Calculated properties

Crystal & Symmetry & Case & measured & Method & Remark & Result \\
\hline
Ti$_{3}$Te$_{4}$ & P6$_{3}$/m & - & - & HSE06 hybrid DFT & - & density of states within about 0.4 eV of the Fermi energy 0.435 states/eV per atom \\
C$_{30}$H$_{20}$ & P-1 & - & - & rVV10 & - & mean atomic volume 9.6 Å3/atom \\
LiNbO3-type MgTiO$_{3}$ & - & - & - & PBEsol+DMFT & - & highest long-lived on-site d-electron moment in the paramagnetic (PM) phase 0.000 Bohr magnetons; maximum short-time (τ = 0) d-shell moment 1.173 Bohr magnetons \\
HfPtSnS$_{6}$ & Cm & - & - & DFT-LDA & - & calculated lowest direct bandgap 1.278 eV \\
La$_{12}$PdAuIn$_{4}$ & P-62m & - & - & HSE06 hybrid DFT & - & density of states within about 0.4 eV of the Fermi energy 1.002 states/eV per atom \\
beta-Si$_{3}$N$_{4}$ & - & [0001] axis strained uniaxially by -0.8% & Si3N4 (amorphous): electron mass 0.5 m_e (film, approximate value) & DFT-LDA & - & electron effective mass 0.49 m_e \\
Zr$_{8}$Zn$_{4}$InGa$_{3}$ & Immm & ε$_{biax}$ = -4.5% in the (010) plane, all other strains zero & - & PET-OMAD-S (machine-learned potential) & - & elastic strain energy 55.68 meV atom⁻¹; ⟨σ$_{∥}$⟩ (tension positive) -11.99 GPa \\
LuGa$_{3}$ & I4/mmm & - & - & PBEsol+SOC & - & density of states within about 0.4 eV of the Fermi energy 0.474 states/eV per atom \\
PuRh3 & Pm-3m & +3% biaxial strain in the (110) plane, other dimensions held & - & r2SCAN meta-GGA & - & mean nearest-neighbour distance 2.807 Å; smallest first-neighbour distance of plutonium 2.807 Å; maximum distance from Pu to its first-shell neighbors 2.891 Å \\
La4Ni6Au2SiGe7 & I-42m & - & - & DFT (PBEsol) & - & lowest Γ-point phonon frequency excluding acoustic modes (imaginary reported as negative) 62.17 cm⁻¹ \\
LiPS & P2$_{1}$/m & - & - & rev-vdW-DF2 & - & E$_{form}$ -0.74 eV per atom \\
Fe2CoNi9 & P4/mmm & - & - & DFT (PBEsol) & - & mean atomic volume 10.5 Å3/atom \\
AuAgIn$_{2}$ & P3m1 & - & - & DFT (PBEsol) & - & mean atomic volume 20.7 Å3/atom \\
InGa3SbAs3 & P1 & - & - & PET-OMat-S (machine-learned potential) & - & Voigt–Reuss–Hill shear modulus 30.74 GPa; modulus of elasticity (Hill average) 77.02 GPa; Poisson's ratio ν$_{H}$ in the Hill approximation 0.253; Vickers hardness predicted by an empirical model 4.642 GPa; v$_{L}$ (polycrystal) 4.226 km s⁻¹; isotropic aggregate V$_{S}$ 2.431 km s⁻¹ \\
InTe & - & freestanding sheet, with the lattice vectors of InSe & - & r2SCAN meta-GGA & - & ionization potential 5.14 eV \\
TaMo$_{6}$ & Fmmm & - & - & r²SCAN+SOC & - & density of states within about 0.2 eV of the Fermi energy 0.474 states/eV per atom \\
Ni3PdPt4Pb4 & I4mm & +3% biaxial strain in the (100) plane, other dimensions held & - & BLYP & - & density of states within about 0.4 eV of the Fermi energy 0.926 states/eV per atom \\
K2TaBiSe6 & R3 & - & - & DFT (PBEsol) & doubtful: the cells may differ in a second way, such as a distortion that only some of them made, so their differences needn't come from the stated change & mass density 5.441 g cm⁻³; mean nearest-neighbour distance 2.723 Å; lattice constant a 7.442 Å; cell length c 17.98 Å; K-site bond length averaged over the 6 nearest neighbours 3.398 Å \\
Sr2Ni2CP2 & C2/m & - & - & r2SCAN meta-GGA & - & mass density 4.854 g cm⁻³; mean nearest-neighbour distance 2.191 Å; lattice constant a 11.17 Å; cell length b 3.935 Å; cell length c 7.029 Å; conventional-cell β 125.7 deg \\
GaAlNSb & Pm & - & - & r2SCAN meta-GGA & - & density of states within about 0.4 eV of the Fermi energy 0.163 states/eV per atom; relative energy vs. Pmc21 ordering 24.96 meV atom⁻¹ \\
Cd$_{2}$As$_{2}$O$_{7}$ & P-1 & - & - & rSCAN & - & harmonic mean of the directional hole effective masses 1.701 m_e; median of the energy distribution of optical transitions 9.681 eV \\
Bi$_{3}$SbTe$_{3}$ & P2$_{1}$/m & - & - & HSE06 hybrid DFT & - & average first-shell bond length around the Te site 3.186 Å \\
CoSn2 & I4/mcm & -0.8% biaxial strain in the (100) plane & unstrained CoSn2 (C16 (CuAl2 type), I4/mcm): a = 6.361, c = 5.452 Å (X-ray diffraction) & r2SCAN meta-GGA & - & cell length c 5.388 Å; mass density 9.197 g cm⁻³; mean nearest-neighbour distance 2.698 Å; smallest first-neighbour distance of cobalt 2.694 Å; maximum distance from Co to its first-shell neighbors 2.716 Å; out-of-plane strain normal to (100) 0.421 % \\
HfZr2N2 & Immm & - & - & PET-OMAD-S (machine-learned potential) & - & lowest Γ-point phonon frequency excluding acoustic modes (imaginary reported as negative) 134.3 cm⁻¹ \\
Si5Ge4Sn & Imm2 & - & - & HSE06 hybrid DFT & - & E$_{form}$ 0.06 eV per atom \\
RhIn$_{2}$ & Fm-3m & - & - & RPA@r²SCAN & - & E$_{form}$ -0.34 eV per atom \\
ZnAl$_{2}$O$_{4}$ spinel & - & - & volume 9.46 Å³/atom (diffraction) & r2SCAN meta-GGA & - & mean atomic volume 9.4 Å3/atom \\
Mg2CdGeS4 & Cm & +3% biaxial strain in the (001) plane, other dimensions held & - & DFT-LDA & - & calculated E$_{g}$ 0.00 eV \\
Sc$_{6}$Te$_{2}$S & C2/m & - & - & DFT (PBEsol) & - & calculated E$_{g}$ 0.00 eV \\
RbKBrI & P4/mmm & - & - & DFT (PBEsol) & - & lowest Γ-point phonon frequency excluding acoustic modes (imaginary reported as negative) 27.79 cm⁻¹; average ε$_{∞}$ 2.749; direction-averaged n(0) 1.658; birefringence (n$_{e}$ − n$_{o}$) -0.001 \\
L12 Pd$_{3}$Sn & - & - & a = 3.974 Å (polycrystal, powder XRD) & r2SCAN meta-GGA & - & mass density 11.30 g cm⁻³; mean nearest-neighbour distance 2.834 Å; lattice constant a 4.007 Å; Pd-site bond length averaged over the 12 nearest neighbours 2.834 Å \\
NiPtO4 & P-3m1 & -1% uniaxial strain along [0001] & - & r²SCAN+rVV10 & - & mean transverse normal strain 0.084 % \\